DFT results

compound, symmetry, system, method, remark, result, measured
trigonal NbMoTe4, "P-3m1, #164", biaxially strained by +2% in the (0001) plane, r²SCAN+rVV10, -, "density of states within about 0.4 eV of the Fermi level 0.430 states/eV per atom; mean in-plane stress, positive in tension 2.600 GPa", -
triclinic C20H28O4, "P-1, #2", -, r²SCAN+D3(BJ), -, mean electron effective mass 1.11 m_e, -
rhombohedral Pb7SSe4Te2, "R-3m, #166", "+1.6% [11-20] uniaxial strain, lateral dimensions fixed", DFT (PBEsol), -, "energy relative to the unstrained cell 1.966 meV/atom; uniaxial stress, positive in tension 1.363 GPa", -
VGe2, P6222, -, rMS-RPBEl, -, theoretical band gap 0.0 eV, -
Sb4TeSe3I4, P3m1, -, r²SCAN+D4, -, volume 34 Å³/atom, -
CsInSe3, Cc, -, BEEF-vdW, doubtful: it includes the strain energy of another functional's geometry, formation energy -0.8 eV/atom, -
rhombohedral KReBr6, "R-3, #148", -, PET-OMat-S (machine-learned potential), -, bulk modulus 7 GPa, -
1T-palladium diselenide, "P-3m1, #164", -, HSEsol, -, volume 19 Å³/atom, PdSe2 (Pbca): volume = 21.20 Å³/atom (diffraction)
orthorhombic tantalum monocarbide, "Cmcm, #63", -, DFT (r2SCAN), -, volume 12 Å³/atom, TaC (Fm-3m): volume = 11.04 Å³/atom (diffraction)
rhombohedral MnBi2AlO6, "R3, #146", -, DFT (r2SCAN), -, net magnetic moment 0.4 μB/atom, -
Sb2Ga2SSe5, P-3m1, -, HSE12, -, density of states within about 0.2 eV of the Fermi level 0.075 states/eV per atom, -
cubic Hf4GaS8, "F-43m, #216", -, DFT (PBEsol), -, formation energy -1.4 eV/atom, -
tetragonal Pt3Ni4Cu, "I4/mmm, #139", 10 GPa, DFT (r2SCAN), doubtful, orbital moment of the most magnetic element 0.039 μB, -
ScB4N5, I-4, -, SevenNet-l3i5 (machine-learned potential), -, shear modulus (Hill average) 131.9 GPa; Young's modulus (Hill average) 338.8 GPa; elastic constant C11 419.8 GPa; elastic constant C12 167.1 GPa; elastic constant C13 184.1 GPa; elastic constant C33 454.4 GPa, -
orthorhombic Mg2RuPdZn, "Imm2, #44", -, WC, -, theoretical band gap 0.0 eV, -
trigonal cesium nitrite, "P3121, #152", -, revM06, -, volume 20 Å³/atom, -
tetragonal Pb5GeSe3S3, "P4/mmm, #123", keeping the Pb5SnSe3S3 lattice, DFT (PBEsol), doubtful: the gap is so narrow that the bands may be crossed or inverted, theoretical smallest direct gap 0.142 eV, -
hexagonal La12PdAuIn4, "P-62m, #189", -, PET-OMat-S (machine-learned potential), -, volume 32 Å³/atom, -
tetragonal ZrFeSi, "P4/nmm, #129", -, DFT (PBEsol), -, bulk modulus 160 GPa, -
Ba2BiBr, R-3m, on the lattice of Ba2BiI, DFT (PBEsol), -, bulk modulus 15 GPa, -
monoclinic LiP3O8, "C2/m, #12", -, AM05, doubtful: it relaxed to a cell whose proportions differ from the given one's by over 8%, volume 12 Å³/atom, -
tetragonal Al2GaP2As, "I4mm, #107", -, DFT (r2SCAN), -, lattice constant a 3.631 Å; lattice constant c 15.48 Å; density 4.241 g/cm³; mean distance to the nearest neighbour 2.534 Å, -
orthorhombic TaNb2Cr2N5, "Imm2, #44", -, HSE12, -, largest spin moment on one atom 2.557 μB, -
SrIr2In9, P6/mmm, -2.4% biaxial strain in the (11-20) plane, DFT (PBEsol), -, "density of states within about 0.4 eV of the Fermi level 0.318 states/eV per atom; energy relative to the unstrained cell 8.513 meV/atom; mean in-plane stress, positive in tension -2.267 GPa", -